[SCAN+rVV10] φ-AgIn2, +0.75% [001] uniaxial strain: density of states within about 0.2 eV of the Fermi level = 0.378 states/eV per atom
[GGA-PBEsol] L12 Pd3Sn in #221, +1.5% isotropic strain within the (111) plane: volume = 16.0 Å³/atom; vs measured: unstrained Pd3Sn (Pm-3m): volume 15.61 Å³/atom (diffraction)
[r²SCAN] K5CuAs2 in #166: volume = 30.8 Å³/atom; vs measured: K5CuAs2 (P63/mmc): volume 29.38 Å³/atom (diffraction)
[HSE] Ta5W4Mo in P4/mmm: computed band gap = 0.00 eV
[MACE-MPA-0 (machine-learned potential)] BaZnPb2 in #139, +1.5% [110] uniaxial strain, lateral dimensions fixed: energy relative to the unstrained cell = 0.976 meV/atom, uniaxial stress, positive in tension = 0.654 GPa
[GGA-PBEsol] Cu2GeTe3 (copper germanium telluride) in #9: volume = 26.2 Å³/atom
[PET-OMAD-S (machine-learned potential)] AuAgPdSn in #40: bulk modulus = 124 GPa
[HLE17] PbSrBiSbO6 in #216: computed smallest direct gap = 2.759 eV
[vdW-DF2] In4NAsSb2 in #156: density of states within about 0.2 eV of the Fermi level = 0.223 states/eV per atom
[MACE-MPA-0 (machine-learned potential)] Tl2CdSiS4 in #121, using the Tl2CdGeS4 cell parameters: shear modulus (Hill average) = 9.85 GPa, Young's modulus (Hill average) = 26.20 GPa, elastic constant C11 = 40.41 GPa, elastic constant C12 = 15.81 GPa, elastic constant C13 = 11.62 GPa, elastic constant C33 = 79.45 GPa
[HSE] Cd5HgSSe5 in R3: volume = 28.5 Å³/atom
[GGA-PBEsol] FeNi6Ge in #123, +1.6% [001] uniaxial strain, lateral dimensions fixed: energy relative to the unstrained cell = 2.437 meV/atom, uniaxial stress, positive in tension = 4.540 GPa